Task: estimate the DFT-PBE result for Bi2TiAlO6 in P4/mmm.
Answer: ρ_calc 8.300 g/cc, ⟨d_NN⟩ 2.074 Å, a-axis length 3.894 Å, unit cell dimension c 7.770 Å and mean bond length between the Bi site and its 12 nearest neighbours 2.752 Å

Task: estimate the DFT-PBEsol result for ScWSiGe in Pmc2₁, No. 26.
Answer: ρ_calc 8.626 g/cc, ⟨d_NN⟩ 2.575 Å, a-axis length 4.066 Å, b 4.967 Å, unit cell dimension c 6.282 Å and mean bond length between the W site and its 7 nearest neighbours 2.662 Å

Task: estimate the PBE+D3(BJ) result for Ga₂SeS in P3̄m1, No. 164 (P3̄m1 chemical order, 17% hetero-pairs).
Answer: ρ_calc 4.487 g/cc, ⟨d_NN⟩ 2.416 Å, a-axis length 3.693 Å and unit cell dimension c 31.40 Å

Task: estimate the DFT-PBEsol result for NaAg₄P₂ in R3̄m, No. 166.
Answer: ρ_calc 6.618 g/cc, ⟨d_NN⟩ 2.630 Å, a-axis length 4.312 Å, unit cell dimension c 24.14 Å and mean bond length between the P site and its 10 nearest neighbours 2.831 Å

Q: What does DFT-PBEsol give for GeHf₃O₈ in Immm, No. 71?
A: The ρ_calc is 8.643 g/cc, the ⟨d_NN⟩ is 1.981 Å, the a-axis length is 6.292 Å, the b is 6.703 Å, the unit cell dimension c is 6.707 Å and the mean bond length between the Hf site and its 6 nearest neighbours is 2.081 Å.

Task: estimate the rev-vdW-DF2 result for Hf₄Pb₄C₅Ge₃ in P3m1, No. 156.
Answer: ρ_calc 9.034 g/cc, ⟨d_NN⟩ 2.364 Å, a-axis length 3.767 Å, unit cell dimension c 27.23 Å and mean bond length between the Hf site and its 4 nearest neighbours 2.401 Å

In the lab, NbP (tetragonal, I41md) shows a density of 6.54 g/cm³ (theoretical density).
Q: What does DFT-PBEsol give for niobium monophosphide in P6₃/mmc, No. 194 (initially NiAs-type)?
A: The ρ_calc is 6.635 g/cc, the ⟨d_NN⟩ is 2.523 Å, the a-axis length is 3.272 Å, the unit cell dimension c is 6.689 Å and the shortest distance between niobium and a neighbouring atom is 2.523 Å.

Q: What does DFT-PBE give for Gd₃AlC in Pm3̄m, No. 221 (+0.5% biaxial strain parallel to (001))?
A: The ρ_calc is 6.989 g/cc, the ⟨d_NN⟩ is 2.677 Å, the shortest C–neighbor distance in the first coordination shell is 2.464 Å, the first-shell C bond distance (max.) is 2.481 Å and the out-of-plane strain normal to (001) is -0.212 %.

Task: estimate the DFT-PBE result for Mn6PbGe in P4/mmm (remark: not the ground state).
Answer: ρ_calc 9.137 g/cc, ⟨d_NN⟩ 2.620 Å, a-axis length 5.519 Å, unit cell dimension c 3.636 Å and mean bond length between the Pb site and its 12 nearest neighbours 2.764 Å

Q: What does rev-vdW-DF2 give for Sn₃C₂ in R3m, No. 160?
A: The ρ_calc is 6.392 g/cc, the ⟨d_NN⟩ is 2.192 Å, the a-axis length is 3.509 Å, the unit cell dimension c is 55.56 Å and the mean radius of the first coordination shell around the tin site is 2.309 Å.

Task: estimate the DFT-PBEsol result for half-Heusler LiMgP in F-43m (+1% uniaxial strain along [110]).
Answer: ρ_calc 1.932 g/cc, ⟨d_NN⟩ 2.581 Å, shortest P–neighbor distance in the first coordination shell 2.579 Å, first-shell P bond distance (max.) 2.601 Å and mean lateral strain ε_lat -0.189 %

Task: estimate the DFT-PBE result for Ni₃In₃Sb₂ in Pmm2, No. 25.
Answer: ρ_calc 7.479 g/cc, ⟨d_NN⟩ 2.627 Å, a-axis length 4.636 Å, b 8.127 Å, unit cell dimension c 4.503 Å and mean radius of the first coordination shell around the nickel site 2.718 Å

Q: What does DFT-PBEsol give for ZrTi₂PdSi₄ in Pmmm, No. 47?
A: The ρ_calc is 5.663 g/cc, the ⟨d_NN⟩ is 2.613 Å, the a-axis length is 3.789 Å, the b is 4.252 Å, the unit cell dimension c is 7.384 Å and the mean bond length between the Pd site and its 6 nearest neighbours is 2.640 Å.

Task: estimate the DFT-PBE result for strontium manganese trioxide in P6₃/mmc, No. 194.
Answer: ρ_calc 4.955 g/cc, ⟨d_NN⟩ 2.079 Å, a-axis length 5.493 Å, unit cell dimension c 4.887 Å and mean bond length between the Sr site and its 12 nearest neighbours 2.863 Å

Task: estimate the DFT-PBE result for NbAg in Pm3̄m, No. 221.
Answer: ρ_calc 9.232 g/cc, ⟨d_NN⟩ 2.863 Å, a-axis length 3.305 Å and mean bond length between the Ag site and its 8 nearest neighbours 2.863 Å

Experimentally, MgH2 (tetragonal, P42/mnm) has a density of 1.45 g/cm³ (298 K).
Task: estimate the DFT-PBEsol result for magnesium dihydride in Imma, No. 74 (initial structure: Imma).
Answer: ρ_calc 0.872 g/cc, ⟨d_NN⟩ 1.852 Å, a-axis length 3.827 Å, b 6.196 Å, unit cell dimension c 8.458 Å and shortest distance between magnesium and a neighbouring atom 1.806 Å

Task: estimate the DFT-PBE result for ScAl₃O₆ in R3, No. 146.
Answer: ρ_calc 3.886 g/cc, ⟨d_NN⟩ 1.900 Å, a-axis length 4.958 Å, unit cell dimension c 13.36 Å and mean bond length between the Sc site and its 6 nearest neighbours 2.125 Å

Task: estimate the DFT-PBEsol result for Ir2TlGe2 in P-3m1.
Answer: ρ_calc 13.56 g/cc, ⟨d_NN⟩ 2.482 Å, a-axis length 4.606 Å, unit cell dimension c 4.891 Å and mean bond length between the Ge site and its 5 nearest neighbours 2.669 Å

Experiment gives HgTe (zincblende, F-43m) a density of 8.07 g/cm³.
Q: What does DFT-PBEsol give for rock-salt mercury(II) telluride in Fm3̄m, No. 225?
A: The ρ_calc is 10.04 g/cc, the ⟨d_NN⟩ is 3.005 Å, the a-axis length is 6.009 Å and the mean bond length between the Te site and its 6 nearest neighbours is 3.005 Å.

Task: estimate the DFT-PBE result for CdZn₂Te₃ in Imm2, No. 44.
Answer: ρ_calc 5.473 g/cc, ⟨d_NN⟩ 2.706 Å, a-axis length 4.461 Å, b 13.42 Å, unit cell dimension c 6.347 Å and mean bond length between the Cd site and its 4 nearest neighbours 2.853 Å

When PbTiO3 (P4mm) is measured, the density is 7.9 g/cm³ (single crystal) and a = 3.903, c = 4.152 Å (tetragonal perovskite).
Q: What does DFT-PBE give for tetragonal lead(II) titanate?
A: The ρ_calc is 7.161 g/cc, the ⟨d_NN⟩ is 1.991 Å, the a-axis length is 3.844 Å, the unit cell dimension c is 4.757 Å and the mean bond length between the Pb site and its 12 nearest neighbours is 2.927 Å.

Q: What does DFT-PBE give for InCu in P4/mmm, No. 123?
A: The ρ_calc is 8.343 g/cc, the ⟨d_NN⟩ is 2.871 Å, the a-axis length is 3.081 Å, the unit cell dimension c is 3.739 Å and the mean bond length between the In site and its 12 nearest neighbours is 2.941 Å.

Q: What does DFT-PBEsol give for CsRbAgInF₆ in F4̄3m, No. 216?
A: The ρ_calc is 5.133 g/cc, the ⟨d_NN⟩ is 2.334 Å, the a-axis length is 8.956 Å and the mean bond length between the F site and its 2 nearest neighbours is 2.239 Å.

Q: What does DFT-PBEsol give for Hf4CoIr3Sb4 in P-43m?
A: The ρ_calc is 12.79 g/cc, the ⟨d_NN⟩ is 2.648 Å, the a-axis length is 6.201 Å and the mean bond length between the Hf site and its 10 nearest neighbours is 2.935 Å.

Q: What does DFT-PBEsol give for SiC₃O₈ in C2, No. 5?
A: The ρ_calc is 3.079 g/cc, the ⟨d_NN⟩ is 1.390 Å, the a-axis length is 5.929 Å, the b is 5.904 Å, the unit cell dimension c is 5.921 Å and the cell angle beta (conventional cell) is 90.32 degrees.

Task: estimate the DFT-PBEsol result for ScAl₃N₄ in Cm, No. 8.
Answer: ρ_calc 3.329 g/cc, ⟨d_NN⟩ 1.912 Å, a-axis length 11.54 Å, b 3.209 Å, unit cell dimension c 5.605 Å and cell angle beta (conventional cell) 119.0 degrees

Q: What does DFT-PBEsol give for TaNb₇C₈ in P2/m, No. 10?
A: The ρ_calc is 8.752 g/cc, the ⟨d_NN⟩ is 2.220 Å, the a-axis length is 5.450 Å, the b is 3.142 Å, the unit cell dimension c is 10.43 Å and the cell angle beta (conventional cell) is 99.98 degrees.

In the lab, AgInS2 (chalcopyrite, I-42d) shows a density of 4.97 g/cm³.
Task: estimate the DFT-r2SCAN result for silver indium disulfide in I4/mcm, No. 140.
Answer: ρ_calc 5.632 g/cc, ⟨d_NN⟩ 2.641 Å, a-axis length 7.213 Å, unit cell dimension c 6.502 Å and mean bond length between the Ag site and its 10 nearest neighbours 3.127 Å

In experiments on GeS (amorphous), the density is 3.31 g/cm³ (red-brown form, specific gravity).
Task: estimate the DFT-PBE result for germanium(II) sulfide in R3m, No. 160.
Answer: ρ_calc 4.142 g/cc, ⟨d_NN⟩ 2.554 Å, a-axis length 3.809 Å and mean bond length between the S site and its 3 nearest neighbours 2.554 Å

When NbS2 (P-3m1) is measured, a = 3.42, c = 5.938 Å (film, 293 K, synchrotron powder XRD). When NbS2 (phase not stated) is measured, the density is 4.4 g/cm³.
Task: estimate the PBE+D3(BJ) result for NbS2 in P-3m1.
Answer: ρ_calc 4.771 g/cc, ⟨d_NN⟩ 2.467 Å, a-axis length 3.318 Å, unit cell dimension c 5.732 Å and mean bond length between the Nb site and its 6 nearest neighbours 2.467 Å

Q: What does DFT-PBE give for Ga₃Al₃As₅P in P3m1, No. 156?
A: The ρ_calc is 4.157 g/cc, the ⟨d_NN⟩ is 2.458 Å, the a-axis length is 4.031 Å, the unit cell dimension c is 19.75 Å and the mean bond length between the P site and its 4 nearest neighbours is 2.427 Å.

Q: What does DFT-PBE give for Zr₃SiO₈ in Amm2, No. 38?
A: The ρ_calc is 5.286 g/cc, the ⟨d_NN⟩ is 1.921 Å, the a-axis length is 3.692 Å, the b is 6.633 Å, the unit cell dimension c is 11.03 Å and the mean bond length between the Si site and its 4 nearest neighbours is 1.830 Å.